First-principles data

We ran r²SCAN on a Cd_Al center (4-fold site) in LaAl (space group Cmcm) (25% Cd substitution) and found that its lattice constant a is 9.458 Å, its unit cell dimension b is 7.923 Å, its c-axis length is 5.801 Å, its mean dopant-site bond length (CN = 4) is 2.848 Å and its relative change in volume per atom is 2.329 %.
We ran r²SCAN on a Co_Pd center in PdAu₃ (space group P6₃/mmc) (site fraction 1/6) and found that its lattice constant a is 5.700 Å, its c-axis length is 4.770 Å, its mean dopant-site bond length (CN = 12) is 2.849 Å and its relative change in volume per atom is -0.495 %.
We ran GGA-PBEsol on a two-dimensional structure of ZrMo₂Se₄Te₂ and found that its lattice constant a is 3.389 Å, its unit cell dimension b is 17.96 Å and its z_max − z_min of the atomic positions is 3.708 Å.
When SnSi₄C₂Ge₃ (space group Cm) is calculated with r²SCAN, the lattice constant a is 6.355 Å, the unit cell dimension b is 18.50 Å and the c-axis length is 3.553 Å.
We ran r²SCAN on Sc₅CO₅ (space group C2/m) and found that its lattice constant a is 10.04 Å, its unit cell dimension b is 4.388 Å and its c-axis length is 6.289 Å.
When gamma-GaSe (space group R3m) is calculated with r2SCAN+rVV10, the lattice constant a is 3.756 Å and the c-axis length is 24.09 Å. Experimentally, GaSe (R3m) has a = 3.755, c = 23.92 Å (3-layer polytype).
When HfPd₅In₄ (space group P4/mmm) is calculated with r²SCAN, the lattice constant a is 3.329 Å and the c-axis length is 15.99 Å.
We ran GGA-PBEsol on In₂V₂O₇ (space group C2/m) and found that its lattice constant a is 6.319 Å, its unit cell dimension b is 9.149 Å, its c-axis length is 5.135 Å, its crystallographic density Dx is 5.038 g/cm³, its mean nearest-neighbour (NN) spacing is 1.852 Å and its ∠(a, c) of the conventional cell is 100.0 deg.
We ran GGA-PBEsol on Y₆NiSb₂ (space group P6̄2m) and found that its lattice constant a is 8.205 Å and its c-axis length is 3.989 Å.
When Ca substituting for Ba in BaYCu2Ge2 (space group P-3m1) (1 in 4) is calculated with r²SCAN, the lattice constant a is 4.327 Å, the c-axis length is 8.010 Å, the mean dopant-site bond length (CN = 20) is 3.747 Å and the relative change in volume per atom is -2.428 %.
We ran r²SCAN on an Y_Sn center in kesterite-type copper zinc tin sulphide (site fraction 1/4) and found that its lattice constant a is 5.409 Å, its c-axis length is 10.96 Å, its mean dopant-site bond length (CN = 4) is 2.587 Å and its relative change in volume per atom is 1.140 %.
When Pd5CuIn2 (space group Pbam) is calculated with r²SCAN, the lattice constant a is 5.551 Å, the unit cell dimension b is 11.01 Å and the c-axis length is 4.093 Å.
We ran r²SCAN on Pd substituting for Ir (11-fold site) in Sc2Hf2Ir3 (space group R-3m) (1 in 21) and found that its lattice constant a is 4.542 Å, its c-axis length is 22.40 Å, its mean dopant-site bond length (CN = 11) is 2.921 Å and its relative change in volume per atom is 0.311 %.
When CuBiW2O8 (space group P1) is calculated with GGA-PBEsol, the lattice constant a is 5.009 Å, the unit cell dimension b is 6.022 Å and the c-axis length is 6.166 Å. In the lab, it shows a = 6.074, b = 6.083, c = 5.006 Å (crystal structure determination, on the paper's own axes).
We ran r²SCAN on HfRhPtIn (space group I4̄m2) and found that its lattice constant a is 4.234 Å, its c-axis length is 7.598 Å, its crystallographic density Dx is 14.42 g/cm³, its mean nearest-neighbour (NN) spacing is 2.844 Å and its shortest interatomic distance d_min is 2.844 Å.
When FeCo4Ga5 (space group P4/mmm) is calculated with GGA-PBEsol, the lattice constant a is 2.843 Å, the c-axis length is 14.19 Å, the crystallographic density Dx is 9.271 g/cm³, the mean nearest-neighbour (NN) spacing is 2.451 Å and the shortest interatomic distance d_min is 2.445 Å.
We ran r²SCAN on a Sb_Se center in MgZnSeTe (space group R3m) (site fraction 1/7) and found that its lattice constant a is 4.323 Å, its c-axis length is 20.87 Å, its mean dopant-site bond length (CN = 4) is 2.750 Å and its relative change in volume per atom is 1.857 %.
When a Bi_Se center (site 1 of 3) in TaW₃Se₆Te₂ (space group Pmm2) (4.17% Bi substitution) is calculated with r2SCAN+D3(BJ), the lattice constant a is 3.409 Å, the unit cell dimension b is 13.30 Å, the c-axis length is 5.914 Å, the mean dopant-site bond length (CN = 3) is 2.838 Å and the relative change in volume per atom is 0.769 %.
When SrPb₂F₆ (space group Immm) is calculated with HSE06, the lattice constant a is 4.177 Å, the unit cell dimension b is 5.907 Å, the c-axis length is 12.52 Å, the crystallographic density Dx is 6.622 g/cm³, the mean nearest-neighbour (NN) spacing is 2.535 Å and the shortest interatomic distance d_min is 2.521 Å.
When Ni substituting for Ti in TiS3 (space group P21/m) (1 in 8) is calculated with r2SCAN+rVV10, the lattice constant a is 5.020 Å, the unit cell dimension b is 3.404 Å, the c-axis length is 8.817 Å, the mean dopant-site bond length (CN = 8) is 2.584 Å and the relative change in volume per atom is 0.563 %.
When a Si_N center in Ba₃ZnN₂O (space group P4/mmm) (site fraction 1/8) is calculated with r²SCAN, the lattice constant a is 4.145 Å, the c-axis length is 9.447 Å, the average distance from the dopant site to its nearest neighbor is 2.165 Å and the relative change in volume per atom is 4.961 %.
We ran r²SCAN on a Zn_In center in RhPdCuIn (space group F4̄3m) (25% Zn substitution) and found that its lattice constant a is 6.142 Å, its mean dopant-site bond length (CN = 8) is 2.592 Å and its relative change in volume per atom is -2.757 %.
When HfZrCSb (space group P6₃mc) is calculated with r²SCAN, the lattice constant a is 3.438 Å and the c-axis length is 13.80 Å.
When an Al_Zn center in Sr₅Mg₄Zn (space group P4/mmm) (site fraction 1/4) is calculated with r²SCAN, the lattice constant a is 4.074 Å, the c-axis length is 21.27 Å, the mean dopant-site bond length (CN = 8) is 3.434 Å and the relative change in volume per atom is 0.420 %.